compound  space group  case  method  remark  highest Γ-point phonon frequency [cm^-1]  measured
RuFeS4  #10  -  r²SCAN  without LO-TO splitting  463  -
CsCl-type YRh  -  -  PBE  without LO-TO splitting  138  -
ZrRu6Ge3Si3  #187  -  PET-OMat-S (machine-learned potential)  without LO-TO splitting  447  -
WO2  -  freestanding sheet  PET-MAD-S 1.6 (machine-learned potential)  without LO-TO splitting  699  -
Sr2TiBiO6  #123  -  LDA  without LO-TO splitting  777  -
Sn2CdHgTe4  #8  -  PET-OMat-S (machine-learned potential)  without LO-TO splitting  177  -
gamma-MoC  #187  [1-100]–[11-20] shear strain: +1.5%  PET-OMAD-S (machine-learned potential)  without LO-TO splitting  592  -
beta-Si3N4  P63/m  +2.4% biaxial strain in the (0001) plane, other dimensions held  MACE-MPA-0+D3(BJ) (machine-learned potential)  without LO-TO splitting  927  unstrained Si3N4 (P63/m): highest zone-centre phonon 1047 cm⁻¹ (Raman)
Pd2NiSi6  #139  in the unit cell of Co2NiSi6  PBEsol  without LO-TO splitting  507  -
Sc2O3  #160  -  PBEsol  without LO-TO splitting  620  Sc2O3 (Ia-3): highest zone-centre phonon 669 cm⁻¹ (powder, Raman)
tetragonal PdO  #131  -  AM05  without LO-TO splitting  594  highest zone-centre phonon 651 cm⁻¹ (B1g, highest of Raman-active modes only, Raman scattering)
BiCu  #194  -  PBEsol  without LO-TO splitting  220  -
Ga4Al4N7Sb  #6  -  PET-MAD-S 1.6 (machine-learned potential)  without LO-TO splitting  780  -
SnSiO4  C2221  +2.4% uniaxial strain along [100], other dimensions held  PBE  without LO-TO splitting  1024  -
HfGeSi2O8  #119  -  SevenNet-l3i5 (machine-learned potential)  without LO-TO splitting  1045  -
rock salt TiC  #225  -  revPBE  without LO-TO splitting  499  -
Cs2PdI6  #139  (001) in-plane biaxial strain of +0.5%  MACE-MPA-0 (machine-learned potential)  without LO-TO splitting  196  -
AlNiCu  #156  -  EAM (force field)  doubtful: it relaxed to a cell whose proportions differ from the given one's by over 8%; without LO-TO splitting  250  -
ZrS2  -  freestanding sheet, +2% equibiaxial in-plane strain  GFN1-xTB (tight binding)  without LO-TO splitting  267  -
InAl5As6  #156  -  PBEsol  without LO-TO splitting  379  -
Ni2OSe  #166  -  PET-OMat-S (machine-learned potential)  without LO-TO splitting  344  -
InGa3O6  #146  under uniaxial strain of +1.2% in the [0001] direction  PBE  without LO-TO splitting  620  -
NiI2  -  sheet  PET-OMat-S (machine-learned potential)  without LO-TO splitting  159  -
PtSiCSn  #160  at 16 GPa  r²SCAN+rVV10  without LO-TO splitting  849  -